According to PET-OMat-S (machine-learned potential), LiYTe<sub>2</sub> [R3m] has a shear modulus (VRH average) of 4.15 GPa, an aggregate Young's modulus Y (VRH) of 11.59 GPa, an elastic modulus C<sub>11</sub> of 32.39 GPa, an elastic modulus C<sub>12</sub> of 19.97 GPa, an elastic modulus C<sub>13</sub> of 13.17 GPa and an elastic modulus C<sub>33</sub> of 21.13 GPa.

At the SevenNet-0 (machine-learned potential) level, Mn<sub>6</sub>AuZnN<sub>2</sub> [P4/mmm] shows a shear modulus (VRH average) of 39.76 GPa, an aggregate Young's modulus Y (VRH) of 96.90 GPa, an elastic modulus C<sub>11</sub> of 144.7 GPa, an elastic modulus C<sub>12</sub> of 23.48 GPa, an elastic modulus C<sub>13</sub> of 12.40 GPa and an elastic modulus C<sub>33</sub> of 132.1 GPa.

At the LDA level, L12 TiNi<sub>3</sub> [Pm-3m] shows a volume per atom of 10.9 Å³ per atom. Experimentally, TiNi3 (P63/mmc) has a volume of 11.67 Å³/atom (diffraction).

According to PET-OMAD-S (machine-learned potential), In<sub>6</sub>GaSb<sub>7</sub> [R3m] ((0001) biaxial strain, ε = +1.6%) has a strain energy E<sub>s</sub> of 4.772 meV atom⁻¹ and a mean in-plane stress σ<sub>∥</sub> (positive = tensile) of 1.429 GPa.

At the PBE level, TiReSi [P-62m] (+3% uniaxial strain along [0001], other dimensions held) shows a DOS near E<sub>F</sub> (about ±0.2 eV) of 0.269 states/eV per atom, a strain energy E<sub>s</sub> of 12.56 meV atom⁻¹ and a uniaxial stress (+ tensile, − compressive) of 8.913 GPa.

According to PBE, MgAl<sub>2</sub>HfO<sub>6</sub> [R32] has a direction-averaged hole mass m<sub>h</sub> (harmonic mean) of 0.801 m_0.

At the r²SCAN level, Pd<sub>2</sub>SiGe [P2<sub>1</sub>] (-2% [010] uniaxial strain) (remark: doubtful: it relaxed to a cell whose proportions differ from the given one's by over 8%) shows a volume per atom of 16.1 Å³ per atom.

At the PBEsol level, HfTi<sub>2</sub>IrSi<sub>4</sub> [Pm] shows a volume per atom of 14.8 Å³ per atom.

According to LDA, tetragonal BiOCl [P4/nmm] (4 GPa) has a volume per atom of 16.8 Å³ per atom. In experiments on BiOCl (P4/nmm) at ambient pressure, the volume is 18.49 Å³/atom (293 K, diffraction).

At the PET-OMAD-S (machine-learned potential) level, Ga<sub>5</sub>As<sub>3</sub>Sb<sub>2</sub> [R3m] (6 GPa) shows a volume per atom of 22.9 Å³ per atom.

According to AM05, Ag<sub>2</sub>PbAsI [P3m1] ((0001) biaxial strain, ε = +1.5%) has a calculated bandgap energy of 0.33 eV.

At the PW91 level, Ru<sub>4</sub>GeSi<sub>3</sub> [R3] (remark: doubtful: it includes the strain energy of another functional's geometry) shows an E<sub>form</sub> of -0.50 eV atom⁻¹.

According to PBEsol, FeCoNi [Imm2] (-2% [100] uniaxial strain) has a volume per atom of 10.6 Å³ per atom.

At the PBE level, H<sub>2</sub>TaNbO<sub>6</sub> [R3] shows a direction-averaged hole mass m<sub>h</sub> (harmonic mean) of 1.023 m_0.

According to PET-MAD-S 1.6 (machine-learned potential), B<sub>2</sub>NP [R3m] (remark: without LO-TO splitting) has an ω<sub>max</sub>(Γ) of 1008 cm-1.

According to PBEsol, Sr2ZrSnO6 [I4/m] (-2% biaxial strain in the (110) plane) has a strain energy E<sub>s</sub> of 12.20 meV atom⁻¹ and a mean in-plane stress σ<sub>∥</sub> (positive = tensile) of -7.496 GPa.